Calculated properties

When NaSn [P4/mmm] is calculated with PET-OMAD-S (machine-learned potential), the C11 is 54.05 GPa, the C12 is 21.99 GPa, the C13 is 19.59 GPa, the C33 is 34.04 GPa and the C44 is 16.44 GPa. When Ag2S [Pn-3m] is calculated with DFT (PBEsol), the C11 is 53.61 GPa, the C12 is 53.98 GPa and the C44 is -1.58 GPa. We ran MACE-MPA-0 (machine-learned potential) on AlGa2 [Fm-3m] and found that its C11 is 44.26 GPa, its C12 is 41.87 GPa and its C44 is -0.55 GPa. When TiWRhCu [P4mm] is calculated with DFT (PBEsol) (remark: doubtful: the cell is unstable against strain in DFT), the C11 is 216.8 GPa, the C12 is 262.6 GPa, the C13 is 183.6 GPa, the C33 is 293.8 GPa and the C44 is 121.7 GPa. When CoAgAl3 [P3m1] is calculated with EAM (force field), the C11 is 63.29 GPa, the C12 is 90.87 GPa, the C13 is 62.52 GPa, the C33 is 146.8 GPa and the C44 is 10.03 GPa. When AgCu2In [P-6m2] is calculated with PET-OMat-S (machine-learned potential) (remark: doubtful: the cell is unstable against strain in DFT), the C11 is 80.60 GPa, the C12 is 81.58 GPa, the C13 is 57.38 GPa, the C33 is 122.0 GPa and the C44 is 21.52 GPa. We ran PET-OMAD-S (machine-learned potential) on TiSiC [I-4m2] and found that its C11 is 253.2 GPa, its C12 is 114.3 GPa, its C13 is 75.88 GPa, its C33 is 424.5 GPa and its C44 is -5886 GPa. We ran DFT (PBEsol) on fcc Cd and found that its C11 is 81.45 GPa, its C12 is 45.62 GPa, its C44 is -3.24 GPa and its maximum zone-centre phonon frequency ω_max of the modelled cell is 121.8 cm^-1. When NaNCS [R3m] is calculated with DFT (PBEsol) (remark: doubtful: the cell is unstable against strain in DFT), the C11 is 20.12 GPa, the C12 is 13.46 GPa, the C13 is 15.85 GPa, the C33 is 59.72 GPa and the C44 is -4.29 GPa. When BeSnS2 [P-4m2] is calculated with PET-OMat-S (machine-learned potential) (remark: doubtful: the cell is unstable against strain in DFT), the C11 is 71.36 GPa, the C12 is 17.26 GPa, the C13 is 43.66 GPa, the C33 is 123.8 GPa and the C44 is -57.33 GPa. Measurements on unstrained CuZn (Pm-3m) find a C11 of 129.1 GPa (experiment), a C12 of 109.7 GPa (single crystal) and a C44 of 82.4 GPa (298 K, adiabatic). When CuZn [Pm-3m] (cell parameters taken from AuZn) is calculated with SevenNet-0 (machine-learned potential), the C11 is 10.37 GPa, the C12 is 21.00 GPa and the C44 is 8.77 GPa. When CuAlTe2 [R-3m] is calculated with SevenNet-l3i5 (machine-learned potential), the C11 is 43.92 GPa, the C12 is 22.88 GPa, the C13 is 27.11 GPa, the C33 is 149.2 GPa and the C44 is 1.62 GPa.